Calculated properties

DFT (LDA) run on PtSe6SnV (space group P3m1, No. 156), +0.5% uniaxial strain along [11-20] finished: computed electronic band gap = 0.00 eV
HSE06@PBE run on AsCsF6 (space group R-3, No. 148) finished: computed electronic band gap = 8.32 eV
DFT-r2SCAN run on TiSnS3Se (space group P3m1) finished: computed electronic band gap = 0.15 eV
DFT-PBEsol run on PbFCl-type ClNdO, +1.5% uniaxial strain along [100], other dimensions held finished: computed electronic band gap = 0.00 eV; vs lab value: ClNdO (P4/nmm): band gap 4.57 eV (nanostructure)
DFT-HSE06 run on AlGa2N3 (space group P3m1, No. 156) finished: computed electronic band gap = 3.66 eV; vs lab value: AlGa2N3 (alloy, P63mc): band gap 4.09 eV (film, photoluminescence peak)
DFT-HSE06 run on GeS2Sn (space group Cmc21, No. 36) finished: computed electronic band gap = 1.36 eV
LAK run on Bi2S3Sb (space group P-3m1, No. 164), at 1.5 GPa finished: computed electronic band gap = 0.00 eV
HSE03 run on wurtzite MgTe, +2% biaxial strain in the (11-20) plane, other dimensions held finished: computed electronic band gap = 2.84 eV; vs lab value: unstrained MgTe (β, wurtzite, P63mc): band gap 3.49 eV (direct)
SCAN run on Mg4S2SeTe (space group P3m1, No. 156), -4.5% biaxial strain in the (0001) plane, other dimensions held finished: computed electronic band gap = 1.75 eV
HSE06@PBE run on C2SiZr (space group R3m, No. 160), +2.25% uniaxial strain along [0001] finished: computed electronic band gap = 1.73 eV
DFT-PBEsol run on N3Na (space group C2/m, No. 12), at 4.5 GPa finished: computed electronic band gap = 4.28 eV
HSE06@PBE run on CsH4LiO5S (space group Cm, No. 8), +1.5% biaxial strain in the (001) plane finished: computed electronic band gap = 5.57 eV
DFT-HSE06 run on IIn2P (space group P-6m2, No. 187) finished: computed electronic band gap = 1.26 eV
HSE06@PBE run on MgO3Zn2 (space group Cm, No. 8), +1.2% biaxial strain in the (100) plane finished: computed electronic band gap = 3.31 eV; vs lab value: MgO3Zn2 (alloy, P63mc): band gap 3.99 eV (film, optical transmission)
DFT-PBE run on Hf3Si5W4 (space group Cm, No. 8), -1.5% biaxial strain in the (001) plane finished: computed electronic band gap = 0.00 eV
GW (G0W0 from PBE) run on Ge3O8Si (space group P2/m, No. 10) finished: computed electronic band gap = 4.63 eV